When TaB2 (P6/mmm) is measured, the formation enthalpy is -188.7 kJ/mol (298 K, fluorine bomb calorimetry). r2SCAN predicts that TaB2 (P63/mmc) (remark: doubtful: it includes the strain energy of another functional's geometry) has a formation enthalpy of -0.69 eV/atom.
RPBE predicts that TaZrSiGe (Pm) has a volume of 17.6 Å3/atom.
PET-OMAD-S (machine-learned potential) predicts that BAl₂P₂As (Imm2) has a formation enthalpy of -0.33 eV/atom.
PBE+D3(BJ) gives W2Nb2Se7Te (P3m1) a volume of 20.9 Å3/atom.
HSE06 predicts that Zn₃S₂Te (P3m1) has a computed min. direct gap of 1.161 eV.
revTPSS gives ordered Ge₀.₅Si₀.₅O₂ (Ima2) (at 3 gigapascals) (remark: doubtful) a hole conductivity effective mass (directional harmonic mean) of 2.112 m_e.
GLLB-SC gives orthorhombic perovskite TiBaO₃ (remark: doubtful) a hole conductivity effective mass (directional harmonic mean) of 1.513 m_e.
PBE+D3 gives cubic BiRb₃ (+0.75% uniaxial deformation along [111]) an E_strained − E_unstrained of 0.145 meV per atom and a tension-positive uniaxial stress of 0.147 GPa.
PBE+U predicts that the lithium titanium nickel oxide Li₅Ti₂Ni₅O₁₂ (C2) has a maximum site-projected spin moment of 1.760 μB.
As measured, In4Te3 (Pnnm) has a volume of 31.62 Å³/atom (diffraction). PET-OMat-S (machine-learned potential) gives the indium telluride In₄Te₃ (R3̄m) a volume of 31.8 Å3/atom.
As measured, unstrained AlN (P63mc) has an electronic permittivity of 4.6. PBEsol predicts that wurtzite AlN (P6₃mc) (+2% equibiaxial strain in (0001)) has a lowest Γ-point phonon frequency excluding acoustic modes (imaginary reported as negative) of 243.3 cm-1 and an average high-frequency dielectric constant of 4.620.
In experiments on GaP0.5As0.5 (alloy, F-43m), the band gap is 2.0 eV (300 K). LDA gives ordered GaP₀.₅As₀.₅ (Pm) (ordered Pm structure with 56% unlike-atom pairs) a computed energy gap of 1.14 eV.